cobalt phosphoselenide (P213) | vdW-DF2 | frequency of the lowest Γ-point optical mode (negative values denote imaginary frequencies) 145.8 cm-1
CaMg2N2O8 (P-3) | HSE06 hybrid DFT (remark: without LO-TO splitting) | highest Γ-point phonon frequency 1178 cm-1
Na3ClBr2 (P-3m1) | MACE-MPA-0 (machine-learned potential) | c44 14.07 GPa | isotropic Poisson ratio (VRH) 0.243 | v_L (polycrystal) 3.637 km s⁻¹ | S-wave velocity of the polycrystalline material 2.118 km s⁻¹ | Debye temperature Θ_D from the average sound velocity 235.7 K
RbGaBr2Cl (P-1) | DFT-LDA (remark: doubtful: it includes the strain energy of another functional's geometry) | RbGaCl3–RbGaBr3 mixing energy (C2/m endmembers as reference) -1.328 meV per atom
ditantalum pentoxide (Pmmn), -3% [010] uniaxial strain | GAM | mean atomic volume 14.1 Å3/atom; vs observed: unstrained Ta2O5 (Pmmm): volume 12.73 Å³/atom (diffraction)
aluminium monoxycarbide (P-4m2) | HSE06 hybrid DFT | effective mass of electrons 0.28 m0
caesium peroxide (Cmce) | DFT-LDA | average ε_∞ 3.372 | isotropically averaged refractive index n(λ → ∞) 1.836
GeSi3 (P3m1), -2.4% (0001) biaxial strain | Tersoff (force field) | strain energy E_s 15.94 meV per atom | average in-plane stress (tensile positive) -5.292 GPa
MgZnSSe (P-4m2), ε_biax = +3% in the (001) plane, all other strains zero | r2SCAN0 | calculated band-gap energy 3.97 eV
gahnite (zinc aluminate), -0.75% [110] uniaxial strain | WC | mean atomic volume 9.5 Å3/atom; vs observed: unstrained ZnAl2O4 (Fd-3m): volume 9.44 Å³/atom (diffraction)
SrC2N2Se2 (C2/c) | PET-OMat-S (machine-learned potential) (remark: without LO-TO splitting) | highest Γ-point phonon frequency 2069 cm-1
YRu (P63/mmc) | HSE03 | mean atomic volume 22.8 Å3/atom
ScAlN2 (Pmmn) | r2SCAN meta-GGA | mean atomic volume 9.9 Å3/atom
Y6Co4NiPd (I4/mmm) | mBEEF | magnetic moment 0.20 μ_B/atom
Ge5SSeTe3 (Cm), -2% (001) biaxial strain | HSE06 hybrid DFT | lattice constant a 7.448 Å | b-axis length 3.978 Å | cell length c 16.86 Å | density 5.724 g/cm3 | average distance from each atom to its closest neighbor 2.656 Å | distance from tellurium to the closest atom in its first coordination shell 2.779 Å
K2TlAsBr6 (R3) | GGA-PBEsol | effective mass of electrons 0.36 m0